Calculated properties

As measured, undoped CuGeO3 (orthorhombic chain germanate, Pmma) has a band gap of 3.5 eV (optical absorption).
Task: estimate the HSE06+D3(BJ) result for substitutional Sb on the Ge site in orthorhombic copper germanate (12.5% Sb substitution) (remark: not the ground state).
Answer: calculated widest gap near the Fermi level 1.153 eV, calculated gap between filled and empty levels 1.120 eV, net spin moment of the cell 7 μB and largest spin moment on one atom 0.776 μB

Q: What does r2SCAN give for a neutral vacant Ga site (site 2 of 2) in monoclinic B<sub>3</sub>Ga<sub>2</sub>N<sub>5</sub> [Cm, #8] (supercell of 30 atoms)?
A: The mean outward shift of the defect site's first shell of neighbours is 0.046 Å and the largest shift of a host atom is 0.168 Å.

Q: What does r2SCAN+SOC give for a neutral vacant Sr site (5-fold site) in hexagonal Al<sub>6</sub>Sr<sub>5</sub> [P-6m2, #187] (supercell of 33 atoms)?
A: The density of states within about 0.4 eV of the Fermi level is 0.626 states/eV per atom.

Task: estimate the HISS result for hexagonal HfPd<sub>6</sub>Ta [P6<sub>3</sub>/mmc, #194].
Answer: density of states within about 0.4 eV of the Fermi level 0.211 states/eV per atom

Task: estimate the LDA result for Ge substituting for Si (site 2 of 3) in CoSi4 [P3121] (1 in 24).
Answer: density of states within about 0.4 eV of the Fermi level 0.234 states/eV per atom

Task: estimate the HSE12 result for a neutral N interstitial in LaFe3Ge2 [P63/mmc] (36-atom cell) (remark: doubtful).
Answer: net spin moment of the cell 49.26 μB

Q: What does r2SCAN+SOC give for a neutral Al-on-Pt antisite in tetragonal Al<sub>3</sub>NiPtRh [P4mm, #99] (pure-element reservoirs, 24-atom supercell)?
A: The defect formation energy is 1.89 eV.

Q: What does MACE-MPA-0 (machine-learned potential) give for a neutral P interstitial in BPSe4 [I-4] (30-atom cell, from the pure elements)?
A: The defect formation energy is 0.81 eV.